First-principles data

Task: estimate the DFT-PBE result for MgSe<sub>6</sub>Zn<sub>5</sub> [P3m1] (biaxially strained by +1.6% in the (10-10) plane).
Answer: calculated band gap 1.65 eV

Q: What does DFT-r2SCAN give for L12 Cu<sub>3</sub>Fe (remark: not the ground state)?
A: The cell volume per atom is 11.9 Å³ per atom.

Q: What does DFT-PBEsol give for C<sub>3</sub>O<sub>8</sub>Ti [Cmmm]?
A: The cell volume per atom is 8.7 Å³ per atom.

Task: estimate the DFT-PBE result for AlGa<sub>3</sub>O<sub>6</sub> [Cm] (biaxially strained by -0.8% in the (100) plane).
Answer: strain energy 1.098 meV/atom and average in-plane stress (σ<sub>xx</sub> + σ<sub>yy</sub>)/2 (tensile > 0) -1.932 GPa

Q: What does MACE-MPA-0 (machine-learned potential) give for ScHf2Nb [Pmm2] (+0.75% biaxial strain in the (001) plane)?
A: The strain energy is 1.228 meV/atom and the average in-plane stress (σ<sub>xx</sub> + σ<sub>yy</sub>)/2 (tensile > 0) is 1.235 GPa.

Task: estimate the DFT-PBEsol result for AlO<sub>4</sub>Ti<sub>2</sub> [Fd-3m] (pressurized to 12 GPa).
Answer: a 8.137 angstrom, ρ 4.604 g/cm3, nearest-neighbor distance averaged over all atoms 1.825 angstrom, minimum distance from Al to its nearest neighbors 1.736 angstrom, distance from Al to its farthest first-shell neighbor 1.736 angstrom and relative change in volume ΔV/V<sub>0</sub> -4.719 %

Q: What does DFT-r2SCAN give for GeNi<sub>2</sub>Si [Pmc2<sub>1</sub>] (remark: doubtful: it includes the strain energy of another functional's geometry)?
A: The enthalpy of formation is -0.35 eV atom⁻¹.

Task: estimate the PBE+D3(BJ) result for S<sub>5</sub>Te<sub>3</sub>W<sub>4</sub> [P3m1].
Answer: enthalpy of formation -0.55 eV atom⁻¹

Q: What does rVV10 give for CdI2-type titanium(IV) telluride?
A: The min. optical phonon freq. at Γ (imag. as negative) is 94.87 1/cm.

Q: What does DFT-PBEsol give for Au<sub>3</sub>RbS<sub>2</sub> [C2/m] (remark: doubtful: it includes the strain energy of another functional's geometry)?
A: The enthalpy of formation is -0.25 eV atom⁻¹.

Q: What does DFT (LDA) give for Ge5STe4 [Cm] (+1.2% biaxial strain in the (001) plane)?
A: The conduction-band effective mass is 0.23 m_0.

Task: estimate the DFT (LDA) result for GeO<sub>4</sub>Si [C2] (biaxially strained by +0.75% in the (001) plane).
Answer: conduction-band effective mass 0.62 m_0

Q: What does PET-OMat-S (machine-learned potential) give for As<sub>3</sub>GaIn<sub>5</sub>P<sub>3</sub> [P3m1]?
A: The C44 is 25.04 GPa, the ν<sub>H</sub> is 0.269, the empirical Vickers hardness estimate is 4.402 GPa, the longitudinal wave speed c<sub>L</sub> in a polycrystal is 4.332 km s⁻¹, the transverse sound velocity v<sub>t</sub> of the polycrystalline aggregate is 2.436 km s⁻¹ and the θ<sub>D</sub>^el is 268.7 K.

Task: estimate the MACE-MPA-0 (machine-learned potential) result for Al<sub>2</sub>GaInS<sub>6</sub> [P-6m2].
Answer: C44 34.30 GPa and ν<sub>H</sub> 0.392

Q: What does PET-OMat-S (machine-learned potential) give for AgAl<sub>2</sub>Co<sub>8</sub>Nb [P3m1]?
A: The compression modulus is 159 GPa.

Task: estimate the DFT-PBE result for In2AlGaO6 [#146] (under biaxial strain of -3% in the (0001) plane).
Answer: a 5.107 angstrom, lattice constant c 14.12 angstrom, ρ 6.596 g/cm3, nearest-neighbor distance averaged over all atoms 1.948 angstrom, minimum distance from In to its nearest neighbors 2.099 angstrom and distance from In to its farthest first-shell neighbor 2.269 angstrom

Q: What does DFT-PBE give for Co<sub>5</sub>Ru [P2/m] (+1% uniaxial strain parallel to [010])?
A: The a is 4.378 angstrom, the length of lattice vector b is 2.554 angstrom, the lattice constant c is 6.179 angstrom, the ρ is 9.510 g/cm3, the nearest-neighbor distance averaged over all atoms is 2.491 angstrom and the minimum distance from Co to its nearest neighbors is 2.465 angstrom.

Task: estimate the DFT-r2SCAN result for Mo<sub>3</sub>N<sub>4</sub>W [P-3m1] (-2.25% uniaxial strain parallel to [0001]).
Answer: cell volume per atom 10.0 Å³ per atom

Q: What does DFT-r2SCAN give for bismuth orthoniobate [P-4m2]?
A: The calculated band gap is 0.75 eV.
When BiNbO4 (Pnna) is measured, the optical gap is 3.08 eV (at an unstated temperature, by diffuse reflectance, on a polycrystal).

Task: estimate the WC result for CCrMo [P3m1] (lattice parameters set to HfMoC values).
Answer: magnetization M 0.41 μB/atom

Q: What does PBE+D3(BJ) give for PtS<sub>2</sub>Se<sub>2</sub>Sn [P2/m]?
A: The compression modulus is 43 GPa.

Q: What does DFT-PBE give for half-Heusler ScAuSn [F-43m] (remark: without LO-TO splitting)?
A: The highest phonon wavenumber at q = 0 (without LO–TO splitting) is 194 1/cm.

Task: estimate the PET-OMat-S (machine-learned potential) result for PdSi<sub>2</sub>Ti [Pmmm].
Answer: cell volume per atom 14.3 Å³ per atom

Task: estimate the GW (G0W0 from PBE) result for zinc-blende boron monophosphide [F-43m] (+1.5% uniaxial strain parallel to [111]).
Answer: calculated band gap 1.92 eV
As measured, unstrained BP (zinc blende, F-43m) has a band gap of 2.0 eV.

Task: estimate the HSE06@PBE result for SnBr4 [P21/c] (+1.5% shear strain between [010] and [001]).
Answer: calculated band gap 3.69 eV

Q: What does DFT-PBE give for B<sub>4</sub>GaTa [Pmmm]?
A: The cell volume per atom is 9.3 Å³ per atom.

Q: What does DFT-PBE give for cubic Laves phase LuAl2 [Fd-3m] (-0.75% biaxial strain in the (001) plane)?
A: The cell volume per atom is 19.2 Å³ per atom.

Q: What does Vashishta (force field) give for β-tridymite silicon(IV) oxide [P6<sub>3</sub>/mmc] (+0.8% uniaxial strain parallel to [0001]) (remark: without LO-TO splitting)?
A: The highest phonon wavenumber at q = 0 (without LO–TO splitting) is 560 1/cm.
In the lab, unstrained SiO2 (P42/mnm) shows a highest zone-centre phonon of 966.2 cm⁻¹ (Raman).

Q: What does DFT (LDA) give for GaIn<sub>3</sub>Se<sub>4</sub> [I-42m] (biaxially strained by +0.5% in the (001) plane)?
A: The cell volume per atom is 24.7 Å³ per atom.

Q: What does DFT-PBE give for Ag [Fm-3m]?
A: The compression modulus is 91 GPa.
In the lab, it shows a bulk modulus of 100.7 GPa (300 K).

Q: What does DFT-r2SCAN give for willemite-II Si3N4 [I-43d] (remark: without LO-TO splitting)?
A: The highest phonon wavenumber at q = 0 (without LO–TO splitting) is 943 1/cm.
In experiments on Si3N4 (P63/m), the highest zone-centre phonon is 1047 cm⁻¹ (Raman).

Q: What does DFT-PBEsol give for zinc-blende GaN [F-43m] (at 3 GPa)?
A: The harmonic mean of the directional hole effective masses is 0.359 m_0.
Experiment gives GaN (wurtzite, P63mc) at ambient pressure a hole mass of 0.8 m_e (approximate).